Pt4GeSi3 (Pm, monoclinic) (under uniaxial strain of +2% in the [100] direction, other dimensions fixed) was studied in PET-OMAD-S (machine-learned potential), where its energy relative to the unstrained cell equals 4.256 meV/atom and its uniaxial stress, positive in tension equals 4.396 GPa.

Within SevenNet-0 (machine-learned potential), Cd3MgS2Se2 (Amm2, orthorhombic) is found to have a volume of 27.3 Å³ per atom.

Within r2SCANh, Cu2CdZnF8 (I422, tetragonal) is found to have a computed band gap of 3.87 eV.

Within GW (G0W0@PBE), zinc-blende GaP (F-43m) (-2% uniaxial strain along [110]) is found to have a computed band gap of 1.87 eV. Measurements on unstrained GaP (zinc-blende, F-43m) find a band gap of 2.3 eV (indirect).

Within HSE06@PBE, Ba3HfF10 (Pmmm) is found to have a computed band gap of 7.78 eV.

Within DFT-PBE, Al2GaPAs2 (P3m1, trigonal) (under uniaxial strain of +0.5% in the [0001] direction) is found to have a volume of 22.9 Å³ per atom.

Within HSE06@PBE, AgLaO2 (R-3m, rhombohedral) is found to have a computed smallest direct gap of 4.434 eV.

Within SevenNet-0 (machine-learned potential), NbRuSr2O6 (C2/m, monoclinic) (under uniaxial strain of +2% in the [010] direction) is found to have a volume of 13.1 Å³ per atom.

Within DFT (LDA), SbPO5 (C2/c, monoclinic) (+1.2% shear deformation between [010] and [100]) is found to have an electron effective mass of 0.66 electron masses.

PtTe (R-3m, rhombohedral) ((0001) biaxial strain, ε∥ = +1.5%, ε⊥ = 0) was studied in rev-vdW-DF2, where its mean distance to the nearest neighbour equals 2.638 Å, its shortest distance from Te to its first shell of neighbours equals 2.638 Å and its longest distance from Te to its first shell of neighbours equals 2.638 Å.

GeTiO4 (Cmmm) was studied in DFT-PBEsol, where its formation energy equals -2.42 eV per atom.

Within DFT-PBEsol, B1 ZrN is found to have an elastic constant C44 of 120.3 GPa, a Poisson's ratio (Hill average) of 0.256, a longitudinal speed of sound in a polycrystal of 8.062 km/s, a transverse speed of sound in a polycrystal of 4.617 km/s and an elastic Debye temperature of 670.7 K. Experiment gives ZrN (Fm-3m) a C44 of 138 GPa (rock salt), a Poisson's ratio of 0.25 and a Debye temperature of 515 K (calorimetric).

Within DFT-HSE06, SbTaC2 (R3m) is found to have a computed smallest direct gap of 2.041 eV.

A sheet of MoWS4 (in-plane strain: +0.75%, biaxial) was studied in DFT (LDA), where its mean distance to the nearest neighbour equals 2.389 Å, its height between the outermost atoms equals 3.102 Å, its shortest distance from S to its first shell of neighbours equals 2.387 Å and its longest distance from S to its first shell of neighbours equals 2.393 Å.

Within MACE-MPA-0 (machine-learned potential), Mo3NbC2N2 (P3m1, trigonal) (under uniaxial strain of +1.6% in the [11-20] direction, other dimensions fixed) is found to have an energy relative to the unstrained cell of 4.595 meV/atom and a uniaxial stress, positive in tension of 8.603 GPa.

Within DFT (LDA), Pt (Fm-3m) is found to have an elastic constant C44 of 87.41 GPa, a Poisson's ratio (Hill average) of 0.390, a longitudinal speed of sound in a polycrystal of 4.309 km/s, a transverse speed of sound in a polycrystal of 1.827 km/s and an elastic Debye temperature of 250.9 K. Measurements on it find a C44 of 77 GPa (fcc), a Poisson's ratio of 0.377 (cast), a longitudinal speed of sound of 4.08 km/s (polycrystal), a transverse speed of sound of 1730 m/s (293 K) and a Debye temperature of 234 K (bulk value, not surface).